ferroelectric perovskite cadmium metatitanate (space group Pna21), -2.25% biaxial strain in the (010) plane / PET-OMat-S (machine-learned potential) / atomic volume: 11.2 A^3/atom [experiment: unstrained CdTiO3 (Pna21): volume = 11.03 Å³/atom (diffraction)]
Cd3Hg2S3Te2 (space group I-4m2), +1.2% uniaxial strain along [001] / r²SCAN / atomic volume: 29.4 A^3/atom
triclinic ordered HgSnAs0.5Sb1.5 (space group P1) / r²SCAN / atomic volume: 33.3 A^3/atom
rhombohedral dibismuth tritelluride (space group R-3m), +2.4% uniaxial strain along [0001] / GFN1-xTB (tight binding) / atomic volume: 30.3 A^3/atom [experiment: unstrained Bi2Te3 (R-3m): volume = 33.87 Å³/atom (diffraction)]
tetragonal NaMgSb (space group P4/nmm), -2% uniaxial strain along [110] / PET-OMAD-S+D3(BJ) (machine-learned potential) / atomic volume: 25.0 A^3/atom [experiment: unstrained NaMgSb (P4/nmm): volume = 27.57 Å³/atom (diffraction)]
orthorhombic PtIrCu2Al2 (space group Fmm2) / GGA-PBEsol / atomic volume: 14.1 A^3/atom
monoclinic La3Ru2Ge3 (space group C2/m), +1% biaxial strain in the (010) plane / HSE / atomic volume: 24.1 A^3/atom
tetragonal Cu4FeAl5 (space group P4/mmm) / OFR2 / atomic volume: 12.5 A^3/atom
tetragonal LiAg2TaSe4 (space group I-4) / PET-MAD-S 1.6 (machine-learned potential) / atomic volume: 26.2 A^3/atom
tetragonal PdCu4 (space group P42/m) / EAM (force field) / atomic volume: 12.5 A^3/atom [experiment: volume = 12.44 Å³/atom (diffraction)]
tetragonal Sr4PBiS (space group I4mm), at 1 GPa / PET-OMAD-S (machine-learned potential) / atomic volume: 33.3 A^3/atom
tetragonal ZrCoGa5 (space group P4/mmm) / GGA-PBEsol / atomic volume: 15.8 A^3/atom
hexagonal tantalum(IV) carbide (space group P63/mmc) / SCAN / atomic volume: 12.9 A^3/atom [experiment: TaC (Fm-3m): volume = 11.04 Å³/atom (diffraction)]
tetragonal PbZnTe2 (space group P4/mmm) / SOGGA / atomic volume: 28.0 A^3/atom
Co2Pt (space group Cm) / SevenNet-0 (machine-learned potential) / atomic volume: 12.8 A^3/atom
rhombohedral ytterbium oxide chloride (space group R-3m), -1% uniaxial strain along [11-20] / HSE06+D3 / atomic volume: 18.2 A^3/atom
Hg5Se4Te (space group R3m), -1.5% biaxial strain in the (0001) plane / SOGGA11 / atomic volume: 33.1 A^3/atom
tetragonal Mg2RuCu (space group P4/mmm), +3% biaxial strain in the (110) plane / LDA / atomic volume: 14.7 A^3/atom
hexagonal niobium(IV) selenide (space group P63/mmc), -1.5% uniaxial strain along [1-100] / GFN1-xTB (tight binding) / atomic volume: 17.3 A^3/atom [experiment: unstrained NbSe2 (P-6m2): volume = 21.56 Å³/atom (diffraction)]
monoclinic Li2Y2SiS6 (space group Cc) / r²SCAN+SOC / atomic volume: 22.1 A^3/atom
Fe2P-type dipalladium silicide, -1% biaxial strain in the (11-20) plane / HISS / atomic volume: 13.8 A^3/atom [experiment: unstrained Pd2Si (P-62m): volume = 13.94 Å³/atom (diffraction)]
theta-aluminum(III) oxide / r²SCAN / atomic volume: 9.4 A^3/atom [experiment: volume = 9.37 Å³/atom (diffraction)]
WCo2Ni (space group P4/mmm), -1.2% uniaxial strain along [001] / GGA-PBEsol / atomic volume: 11.2 A^3/atom
hexagonal Co5Al (space group P-62m), +2% biaxial strain in the (0001) plane / GGA-PBEsol / atomic volume: 11.0 A^3/atom
monoclinic C6HBr2N3O6 (space group C2), at 4.5 GPa / HSE06+D3(BJ) / atomic volume: 11.8 A^3/atom [experiment: C6HBr2N3O6 (C2) at ambient pressure: volume = 14.61 Å³/atom (296 K, diffraction)]
Li3PS4 (space group I-42m) / r²SCAN / atomic volume: 19.4 A^3/atom
tetragonal Hf4CN (space group I41md) / GGA-PBEsol / atomic volume: 15.5 A^3/atom
cubic Pt7Pd (space group Fm-3m) / GGA-PBEsol / atomic volume: 14.9 A^3/atom
tetragonal Sr2Au4AgSn3 (space group P-4m2), +1% biaxial strain in the (001) plane / r²SCAN / atomic volume: 24.8 A^3/atom
rhombohedral Ti3O (space group R32), at 8 GPa / r²SCAN / atomic volume: 13.0 A^3/atom [experiment: Ti3O (P-31c) at ambient pressure: volume = 13.72 Å³/atom (diffraction)]
orthorhombic Fe7Pt (space group Pmmm) / EAM (force field) / atomic volume: 11.6 A^3/atom
C14H12O8S4 (space group P-1), +3.6% uniaxial strain along [100] / PET-OMat-S+D3(BJ) (machine-learned potential) / atomic volume: 11.3 A^3/atom [experiment: unstrained C14H12O8S4 (P-1): volume = 11.43 Å³/atom (100 K, diffraction)]